{"compound": "ordered CoAgIn1.5Al1.5", "space_group": "Pm", "system": "biaxially strained by -4.5% in the (001) plane, cell otherwise fixed", "method": "DFT-PBEsol", "mean nearest-neighbour (NN) spacing [Å]": 2.437, "minimum distance from Al to its nearest neighbors [Å]": 2.302, "distance from aluminum to the furthest atom in its first coordination sphere [Å]": 2.989}
{"compound": "CoFeNi", "space_group": "I4mm", "method": "MACE-MPA-0 (machine-learned potential)", "ΔEf [eV atom⁻¹]": 0.0}
{"compound": "Al2NP", "space_group": "P-6m2", "method": "vdW-DF-cx", "V/N [Å3/atom]": 20}
{"compound": "Ba2PCl", "space_group": "R-3m", "system": "-0.8% uniaxial strain parallel to [11-20]", "method": "HSE06@PBE", "calculated lowest direct bandgap [eV]": 1.783}
{"compound": "Mo2WTaSe8", "space_group": "Cm", "method": "GFN1-xTB (tight binding)", "electronic DOS in a window of about ±0.4 eV centered on the Fermi energy [states/eV per atom]": 0.305}
{"compound": "Ru5Pt3", "space_group": "P-6m2", "method": "DFT-PBEsol", "V/N [Å3/atom]": 14}
{"compound": "ordered PbSe0.5Te0.5", "space_group": "P-4m2", "method": "DFT-PBE", "elastic stiffness coefficient c11 [GPa]": 22.88, "elastic stiffness coefficient c12 [GPa]": 33.07, "elastic stiffness coefficient c13 [GPa]": 26.10, "elastic stiffness coefficient c33 [GPa]": 29.30, "elastic stiffness coefficient c44 [GPa]": -5.81}
{"compound": "In2S3", "space_group": "R-3m", "experiment": "In2S3 (R-3c): volume 21.83 Å³/atom (diffraction)", "method": "r2SCAN+D3(BJ)", "V/N [Å3/atom]": 22}